Crystal; Symmetry; System; Functional; Remark; Result; measured
tetragonal Sn3Ge5; P-4m2; ε_biax = +1.5% in the (110) plane; PET-MAD-S 1.6 (machine-learned potential); -; lowest Γ-point phonon frequency excluding acoustic modes (imaginary reported as negative) 50.06 cm-1; -
orthorhombic SnGe5Si2; Amm2; -; GFN1-xTB (tight binding); -; lowest Γ-point phonon frequency excluding acoustic modes (imaginary reported as negative) 33.80 cm-1; -
triclinic V5Ni; P-1; -; r²SCAN; -; "density of electronic states g(E) within roughly 0.4 eV on either side of the Fermi level 1.041 states/eV per atom; highest Γ-point phonon frequency of the simulation cell 317.6 cm-1"; -
half-Heusler LuNiSb; -; under 4 GPa; PET-OMAD-S (machine-learned potential); -; "G_H 58.61 GPa; isotropic Young's modulus in the Voigt–Reuss–Hill (VRH) scheme 149.0 GPa; C11 217.9 GPa; C12 53.58 GPa; C44 46.64 GPa; Voigt-Reuss-Hill Poisson ratio ν_VRH 0.271"; -
cubic LaCaAuAg; F-43m; -; PBEsol; -; formation energy -0.54 eV per atom; -
cubic Cs2SrRuO6; Fm-3m; -; HSEsol; -; calculated energy band gap 1.46 eV; -
rhombohedral NaZr2SbTe2; R-3m; -; LDA; -; formation energy -0.90 eV per atom; -
tetragonal ZrTa2Si2; P4/mbm; -; PBEsol; -; mean atomic volume 16.2 Å³/atom; -
RbTaF3; Pm-3m; -2.25% biaxial strain in the (001) plane; PET-OMAD-S (machine-learned potential); without LO-TO splitting; highest Γ-point phonon frequency 524 cm-1; -
rock-salt ZnO; Fm-3m; -; PET-OMAD-S (machine-learned potential); -; mean atomic volume 9.7 Å³/atom; ZnO (P63mc): volume 11.90 Å³/atom (293 K, diffraction)
B4N2AsP; Pm; -; r²SCAN; doubtful: the cell and its end members may not have kept one structure; formation energy referenced to the Pmn21 phases of B2NP and B2NAs 7.060 meV/atom; -
tetragonal TaMnIr2; I-4m2; -; PBEsol; not the ground state; "density of electronic states g(E) within roughly 0.2 eV on either side of the Fermi level 0.823 states/eV per atom; mean carrier speed at the Fermi energy 2.974 10⁵ m/s; spin polarization around the Fermi energy 2.11 %; G_H 130.9 GPa; isotropic Young's modulus in the Voigt–Reuss–Hill (VRH) scheme 338.1 GPa; C11 420.3 GPa"; -